Calculated properties

## Ni2MoGe3 in Pmc2_1, #26, bismuth substitutional on germanium (BiGe) (next to 4 Mo and 2 Ni), 1/12 substitution
r2SCAN results
near-Fermi-level density of states (DOS, window half-width ≈ 0.4 eV): 0.337 states/eV per atom

## Co7NiSiGe3 in Pm, #6, iridium substitutional on cobalt (IrCo) (site 5 of 7), 1/14 substitution
r2SCAN results
near-Fermi-level density of states (DOS, window half-width ≈ 0.4 eV): 0.642 states/eV per atom
spin polarization P close to the Fermi level: -36.35 %
total spin magnetic moment of the cell: 11.38 μB
maximum spin magnetic moment on a single atom: 1.285 μB

## Au4Ag3Bi in Pmma, #51
r2SCAN+SOC results
remark: doubtful
near-Fermi-level density of states (DOS, window half-width ≈ 0.4 eV): 0.278 states/eV per atom

## In3Te4 in P-43m
WC results
near-Fermi-level density of states (DOS, window half-width ≈ 0.4 eV): 0.530 states/eV per atom

## UTcC2 in Pnma
optPBE-vdW results
near-Fermi-level density of states (DOS, window half-width ≈ 0.4 eV): 1.277 states/eV per atom

## Mo4Ni3 in P6/mmm, #191
BEEF-vdW results
near-Fermi-level density of states (DOS, window half-width ≈ 0.4 eV): 1.208 states/eV per atom
shear modulus (VRH average): 87.54 GPa
modulus of elasticity (Hill average): 233.6 GPa
elastic tensor component C11: 350.5 GPa
elastic tensor component C12: 223.6 GPa
elastic tensor component C13: 122.8 GPa

## Ga2Al4N5As in Cm, #8, neutral nitrogen-site vacancy (VN) (site 3 of 5), periodic cell with 24 atoms
r2SCAN+rVV10+SOC results
near-Fermi-level density of states (DOS, window half-width ≈ 0.4 eV): 0.126 states/eV per atom

## paramelaconite (Cu4O3)
PBEsol results
remark: doubtful: it relaxed to a cell whose proportions differ from the given one's by over 8%
near-Fermi-level density of states (DOS, window half-width ≈ 0.4 eV): 0.445 states/eV per atom
spin polarization P close to the Fermi level: 4.43 %
maximum spin magnetic moment on a single atom: 0.261 μB
expt.: ordered moment = 0.46 μB (for Cu, on Cu²⁺, the only magnetic site, by neutron diffraction, on a natural single crystal)